DFT results

crystal & symmetry & system & method & remark & result & experiment \\
\hline
CoNi$_{3}$ & P4/mmm, no. 123 & - & PBEsol & - & net spin moment 0.88 μ_B/atom & CoNi3 (alloy, Fm-3m): saturation moment per atom 0.9625 μB (magnetic induction) \\
BiAlTe$_{3}$ & P2$_{1}$/m, no. 11 & - & optB86b-vdW & - & reciprocal of the direction-averaged inverse hole effective mass 0.285 m_0 & - \\
niobium(IV) sulfide & R$\bar{3}$m, no. 166 & -1% biaxial strain in the (0001) plane & rVV10 & - & softest optical mode frequency at q = 0 (negative if unstable) 207.7 cm⁻¹ & - \\
BaPdO$_{3}$ & P6$_{3}$mc, no. 186 & - & PBEsol & - & electron effective mass m* 1.50 m_0 & - \\
Li$_{2}$TlAsO$_{4}$ & I$\bar{4}$2m, no. 121 & - & r2SCAN+D4 & - & theoretical E$_{g}$ 3.22 eV & - \\
AcBr$_{2}$I & Cmcm, no. 63 & - & r2SCAN & - & theoretical E$_{g}$ 3.34 eV & - \\
AuSnSb & P3m1 & - & SevenNet-l3i5 (machine-learned potential) & without LO-TO splitting & highest phonon wavenumber at q = 0 (without LO–TO splitting) 99 cm⁻¹ & - \\
MgScAg$_{4}$ & F$\bar{4}$3m, no. 216 & - & r2SCAN-L & - & cell volume per atom 19.5 A^3/atom & - \\